Simulation summary

When δ-Al₃Ni₂ is calculated with DFT (PBEsol), the lattice constant a is 4.003 Å, the lattice constant c is 4.861 Å, the mass per unit volume is 4.882 g cm⁻³, the average nearest-neighbor distance is 2.419 Å and the minimum interatomic distance is 2.417 Å. As measured, it has a = 4.036, c = 4.896 Å and a density of 4.787 g/cm³ (X-ray).

We ran DFT (PBE) on a germanium-on-aluminum substitution in rhombohedral Ta₅Al₂C₃ in #166 (Ge doping level: 16.7%) and found that its lattice constant a is 3.110 Å, its lattice constant c is 49.39 Å, its mean dopant–neighbour distance over the 12 closest atoms is 2.965 Å and its per-atom volume change ΔV/V_0 is -0.322 %.

We ran DFT (PBEsol) on PtCdAl4 in R-3m and found that its lattice constant a is 4.259 Å, its lattice constant c is 21.32 Å, its mass per unit volume is 6.180 g cm⁻³, its average nearest-neighbor distance is 2.543 Å and its minimum interatomic distance is 2.480 Å.

When a phosphorus-on-oxygen substitution in O3-LiCoO₂ (1/14 substitution) is calculated with DFT (PBE), the lattice constant a is 2.902 Å, the lattice constant c is 14.28 Å, the mean dopant–neighbour distance over the 6 closest atoms is 2.233 Å and the per-atom volume change ΔV/V_0 is 5.764 %.

We ran DFT (PBE) on monoclinic YTaO₄ in #4 and found that its lattice constant a is 5.198 Å, its b-axis lattice constant is 5.223 Å and its lattice constant c is 5.426 Å.

We ran DFT (PBEsol) on a calcium-on-yttrium substitution in orthorhombic YHfC₄ in #47 (Ca doping level: 25%) and found that its lattice constant a is 2.718 Å, its b-axis lattice constant is 3.631 Å, its lattice constant c is 6.166 Å, its mean dopant–neighbour distance over the 14 closest atoms is 2.790 Å and its per-atom volume change ΔV/V_0 is 0.538 %.

We ran PBE+D3(BJ) on a vanadium-on-zirconium substitution in trigonal ZrMoS₃Te in #156 (1/4 substitution) and found that its lattice constant a is 3.296 Å, its lattice constant c is 12.76 Å, its mean dopant–neighbour distance over the 3 closest atoms is 2.390 Å and its per-atom volume change ΔV/V_0 is -1.966 %.

When orthorhombic ordered Hf₀.₅Zr₀.₅O₂ in #59 is calculated with DFT (PBE), the lattice constant a is 3.608 Å, the b-axis lattice constant is 3.608 Å, the lattice constant c is 10.49 Å, the mass per unit volume is 8.113 g cm⁻³, the average nearest-neighbor distance is 2.076 Å and the minimum interatomic distance is 2.075 Å.

When hexagonal InScO₃ in #194 is calculated with DFT (PBE), the lattice constant a is 3.458 Å and the lattice constant c is 12.69 Å.

When an iron-on-copper substitution (next to 12 Cu) in hexagonal Cu₃Ge in #187 (Fe doping level: 3.7%) is calculated with DFT (PBEsol), the lattice constant a is 2.691 Å, the lattice constant c is 8.210 Å, the mean dopant–neighbour distance over the 12 closest atoms is 2.604 Å and the per-atom volume change ΔV/V_0 is 0.105 %.

When a chlorine-on-sulfur substitution (next to 3 Cu and 1 Ga) in monoclinic CuGaS₂ in #8 (-1% (101̄0) epitaxial strain, dopant fraction 1/16) is calculated with DFT (PBE), the lattice constant a is 6.733 Å, the b-axis lattice constant is 3.762 Å, the lattice constant c is 6.166 Å, the mean dopant–neighbour distance over the 4 closest atoms is 2.483 Å and the per-atom volume change ΔV/V_0 is 1.322 %.

When t-Se is calculated with PBE+D3(BJ), the lattice constant a is 4.059 Å and the lattice constant c is 5.132 Å. Experimentally, Se (P3221) has a = 4.364, c = 4.959 Å (hexagonal, 299 K, X-ray diffraction).

When tetragonal LaRu₂P₂ in #139 is calculated with DFT (PBEsol), the lattice constant a is 4.012 Å and the lattice constant c is 10.61 Å. In the lab, LaRu2P2 (I4/mmm) shows a = 4.025, c = 10.662 Å (ThCr2Si2-type tetragonal, powder X-ray diffraction).

When Ni substituting for Co in B2 CoAl in Pm-3m (12.5% Ni) is calculated with DFT (PBEsol), the lattice constant a is 2.828 Å, the mean dopant–neighbour distance over the 8 closest atoms is 2.457 Å and the per-atom volume change ΔV/V_0 is 0.612 %.

We ran r2SCAN meta-GGA on a nitrogen-on-oxygen substitution (4-fold site) in hexagonal InAlO₃ in #194 (1/18 substitution) and found that its lattice constant a is 3.255 Å, its lattice constant c is 11.95 Å, its mean separation between the doped site and its nearest neighbour (NN) is 1.907 Å and its per-atom volume change ΔV/V_0 is 0.620 %.

When a nanosheet of Pt₃SeS₅ is calculated with DFT (PBEsol), the lattice constant a is 6.163 Å, the average nearest-neighbor distance is 2.387 Å, the distance between the outermost atomic planes is 2.569 Å and the average distance between Pt and its 6 nearest neighbours is 2.396 Å.

We ran DFT (PBE) on a phosphorus-on-nitrogen substitution in CuAu-ordered Ga₀.₅Al₀.₅N (1/16 substitution) and found that its lattice constant a is 3.213 Å, its lattice constant c is 4.525 Å, its mean dopant–neighbour distance over the 4 closest atoms is 2.226 Å and its per-atom volume change ΔV/V_0 is 4.286 %.

When monoclinic CdZn₂SSe₂ in #8 is calculated with DFT (PBE), the lattice constant a is 13.58 Å, the b-axis lattice constant is 4.067 Å, the lattice constant c is 5.803 Å, the mass per unit volume is 4.952 g cm⁻³, the average nearest-neighbor distance is 2.441 Å and the conventional unit cell angle β is 115.0 °.

When rhombohedral FePSe₃ in #148 is calculated with PBE+D3(BJ) (remark: doubtful), the lattice constant a is 6.160 Å, the lattice constant c is 17.05 Å, the mass per unit volume is 5.757 g cm⁻³, the average nearest-neighbor distance is 2.310 Å and the mean interlayer distance is 5.683 Å.

When an indium-on-germanium substitution in tetragonal WGeSi in #107 (1/9 substitution) is calculated with DFT (PBEsol), the lattice constant a is 3.266 Å, the lattice constant c is 8.089 Å, the mean dopant–neighbour distance over the 10 closest atoms is 2.732 Å and the per-atom volume change ΔV/V_0 is 1.714 %.

We ran DFT (PBE) on KSrVO4 in Pnma and found that its lattice constant a is 7.533 Å, its b-axis lattice constant is 5.929 Å and its lattice constant c is 10.09 Å. As measured, it has a = 7.4, b = 5.812, c = 9.961 Å (diffraction, on the paper's own axes).

When a gallium-on-zinc substitution in trigonal ordered Mg₀.₅Zn₀.₅O in #156 (1/9 substitution) is calculated with DFT (PBE), the lattice constant a is 3.306 Å, the lattice constant c is 5.224 Å, the mean dopant–neighbour distance over the 4 closest atoms is 1.910 Å and the per-atom volume change ΔV/V_0 is 0.828 %.

When a chromium-on-tin substitution in vacancy-ordered double perovskite Cs₂SnCl₆ (1/4 substitution) is calculated with r2SCAN meta-GGA, the lattice constant a is 10.43 Å, the mean dopant–neighbour distance over the 6 closest atoms is 2.307 Å and the per-atom volume change ΔV/V_0 is -1.548 %.

We ran rev-vdW-DF2 on trigonal Ni₂SbPS₆ in #157 and found that its lattice constant a is 5.934 Å, its lattice constant c is 6.227 Å, its mass per unit volume is 4.044 g cm⁻³, its average nearest-neighbor distance is 2.228 Å and its mean interlayer distance is 6.227 Å.